First-principles data

* Li2SiO3 in Cmc2_1, orthorhombic: r2SCAN bulk elastic modulus 82 GPa
* Ni2CuZn in I4/mmm: r²SCAN+rVV10 bulk elastic modulus 190 GPa
* FeNiBe4 in P4/mmm, tetragonal: r2SCAN bulk elastic modulus 150 GPa
* GdNiZnGa3 in Cmcm, orthorhombic: r²SCAN+rVV10 bulk elastic modulus 100 GPa
* EuAl2Ge2 in P-3m1, trigonal: r2SCAN bulk elastic modulus 63 GPa
* CrSiP2N6 in C2/c, monoclinic: r2SCAN bulk elastic modulus 226 GPa
* YCoSn in P-62m, hexagonal: r²SCAN+rVV10 bulk elastic modulus 94 GPa
* TiNbGaC in R-3m: r2SCAN bulk elastic modulus 162 GPa
* KZr3Te6 in R-3, rhombohedral: r²SCAN+rVV10 bulk elastic modulus 21 GPa
* NaAgMoO4 in C2/m, monoclinic: r2SCAN bulk elastic modulus 51 GPa
* C15 ZrZn2 in Fd-3m, cubic: PBE bulk elastic modulus 105 GPa
* Pt5CuGa2 in I4/mmm, tetragonal, spin-unpolarized: r2SCAN bulk elastic modulus 227 GPa
* AgBiSe2 in P6_3mc, hexagonal: r²SCAN+rVV10 bulk elastic modulus 65 GPa
* NbVF6 in P-1, triclinic: r²SCAN+U bulk elastic modulus 15 GPa
* PdPtAu2 in R-3m: r2SCAN bulk elastic modulus 191 GPa
* Tl2Bi3O4Br3 in P4/mmm, tetragonal: r²SCAN+rVV10 bulk elastic modulus 51 GPa
* OsIr in Pmma, orthorhombic: PBE bulk elastic modulus 376 GPa
* KTiS2 in P6_3/mmc, hexagonal: r2SCAN bulk elastic modulus 59 GPa
* DyAu6In in Pmmn, orthorhombic: PBE bulk elastic modulus 104 GPa
* γ-LiFeO2 in I41/amd: r²SCAN+U bulk elastic modulus 140 GPa; vs measured: LiFeO2 (disordered rock salt, Fm-3m): bulk modulus = 152.8 GPa (300 K, synchrotron powder XRD)
* Sr2LaSiCl3 in P4/mmm: r2SCAN bulk elastic modulus 37 GPa
* Ni2ZnAl in P-3m1, trigonal: r2SCAN bulk elastic modulus 173 GPa
* La3Ta2N6 in I4/mmm, tetragonal: PBE bulk elastic modulus 161 GPa
* HfCoInAl4 in P4/mmm, tetragonal: r2SCAN bulk elastic modulus 118 GPa
* DyOCl in R-3m: r²SCAN+rVV10 bulk elastic modulus 45 GPa
* NaLaBe4N4 in I4/mcm: r²SCAN+rVV10 bulk elastic modulus 97 GPa
* EuMoN3 in Pm-3m, cubic: PBE bulk elastic modulus 210 GPa
* C54 TiSi2: r2SCAN bulk elastic modulus 149 GPa; vs measured: bulk modulus = 148.9 GPa (single crystal, Hill average of Nakamura's measured elastic constants)
* HfNi3Au2 in R3m, rhombohedral: r2SCAN bulk elastic modulus 198 GPa
* CrNiAs in P-62m, hexagonal: PBE bulk elastic modulus 129 GPa
* K2PtSiS4 in I4/mcm, tetragonal: r2SCAN bulk elastic modulus 33 GPa
* NaOCN in Fdd2, orthorhombic: PBE bulk elastic modulus 13 GPa